DFT results

We ran SevenNet-0 (machine-learned potential) on Au2AgCu [Immm, #71] (remark: without LO-TO splitting) and found that its highest-frequency Γ mode without LO–TO splitting is 152 cm⁻¹.
When In3Al2N2P3 [R3m, #160] is calculated with LDA (remark: doubtful: it includes the strain energy of another functional's geometry), the formation energy from the elements is -0.32 eV/atom.
We ran r2SCAN on AgGaTe2O8 [C2/m, #12] and found that its avg. NN distance at the Ga site (6 neighbors) is 1.972 Å.
When In3Al2N2As3 [R3m, #160] is calculated with HSE06, the formation energy from the elements is -0.12 eV/atom.
We ran MS-PBEl on Sr4SSe3 [P4/mmm] and found that its formation energy from the elements is -2.15 eV/atom.
We ran rMS-RPBEl on ScInSb2S6 [R3m, #160] (-3% isotropic strain within the (0001) plane) and found that its calculated Eg is 0.41 eV.
We ran HSE06 on Zr4AgGa [I422, #97] and found that its electronic density of states near the Fermi level (within about 0.2 eV) is 0.744 states/eV per atom.
We ran PBEsol on MgPb5 [P-62m, #189] and found that its atomic volume is 28.7 Å³/atom.
We ran HSE06 on Li2PbGeSe3S [Cm] and found that its calculated Eg is 2.48 eV.
When B5N3PAs [Imm2, #44] is calculated with PBEsol, the transverse acoustic velocity vT in polycrystalline form is 7.271 km s⁻¹ and the θD^el is 1178 K.
We ran evGW@r2SCAN on AlIn3P2Sb2 [Cm] and found that its calculated Eg is 1.02 eV.
When PdMn8 [I4/mmm, #139] is calculated with r2SCAN, the atomic volume is 11.0 Å³/atom.
We ran r2SCAN on NaGaO2 [I-42d] and found that its unit cell dimension a is 5.174 Å, its cell parameter along the c axis is 7.668 Å, its density ρ is 4.036 g/cm^3, its mean NN distance is 1.968 Å, its min. Ga–1NN distance is 1.849 Å and its longest Ga–X distance (X = first-shell neighbor) is 1.849 Å. Experimentally, NaGaO2 (β-NaFeO2 type, Pna21) has a density of 3.91 g/cm³.
We ran PET-OMat-S (machine-learned potential) on SnGePAs [R3m] and found that its formation energy from the elements is 0.10 eV/atom.
We ran optB88-vdW on LaPtN [P42/mmc, #131] (remark: doubtful: it includes the strain energy of another functional's geometry) and found that its formation energy from the elements is -1.05 eV/atom.
When Al2RuPd [Fm-3m] (on the lattice of Hf2RuPd) is calculated with r2SCAN-L (remark: doubtful), the Fermi velocity averaged over the Fermi surface is 4.086 10⁵ m/s.
When HfTi3N4 [Pmmm, #47] is calculated with PBEsol+SOC, the electronic density of states near the Fermi level (within about 0.2 eV) is 0.390 states/eV per atom.
We ran r2SCAN on SrCaCu2Si2 [P4mm] and found that its electron-phonon resistivity at 300 K is 23.5 μΩ cm.
We ran PET-OMAD-S+D3(BJ) (machine-learned potential) on InAsS4 [I-4, #82] (remark: doubtful: it relaxed to a cell whose proportions differ from the given one's by over 8%) and found that its bulk elastic modulus is 25 GPa.
When lithium niobate-type TiFeO3 is calculated with HSE06, the atomic volume is 10.4 Å³/atom. When TiFeO3 (R-3) is measured, the volume is 10.53 Å³/atom (diffraction).
When M'-LuTaO4 [P2/c] is calculated with HSEsol, the calculated min. direct gap is 5.926 eV.
When NbPd3 [Fmmm, #69] is calculated with rev-vdW-DF2, the atomic volume is 15.4 Å³/atom. In the lab, NbPd3 (I4/mmm) shows a volume of 15.01 Å³/atom (diffraction).
We ran BEEF-vdW on GaAl2B2P5 [Imm2, #44] and found that its directionally averaged hole effective mass (harmonic mean) is 0.365 m_e.
We ran PBEsol on Mg3Be3Se4Te2 [P3m1, #156] and found that its formation energy from the elements is -0.75 eV/atom.
We ran PBEsol on Au2In3Sn [R3m, #160] and found that its calculated Eg is 0.00 eV.
When CaAgAs [I4/mmm, #139] is calculated with r2SCAN, the electronic density of states near the Fermi level (within about 0.2 eV) is 0.381 states/eV per atom.
When NaCuC2 [P4/mmm] (-2% biaxial strain in the (110) plane) is calculated with r2SCAN+D4 (remark: doubtful), the low-frequency dielectric constant is 6.7.
When BaCaTiSnO6 [F-43m, #216] is calculated with r2SCAN, the formation energy from the elements is -2.88 eV/atom.
When chalcopyrite ZnGeAs2 [I-42d] is calculated with PBE0, the calculated Eg is 1.62 eV. In experiments on it, the band gap is 1.15 eV (chalcopyrite, 300 K).
We ran AM05 on Nb3Al5 [Fmm2, #42] and found that its atomic volume is 16.5 Å³/atom.
We ran HSE06+D3(BJ) on CdAl2S4 [R-3m] and found that its calculated min. direct gap is 2.650 eV. Experiment gives CdAl2S4 (tetragonal, I-4) a band gap of 4.2 eV (approximate).
When Cs2K2OAt2 [I4/mmm] is calculated with PET-MAD-S 1.6 (machine-learned potential), the Γ-point frequency of the computational cell's topmost phonon branch is 242.0 cm⁻¹.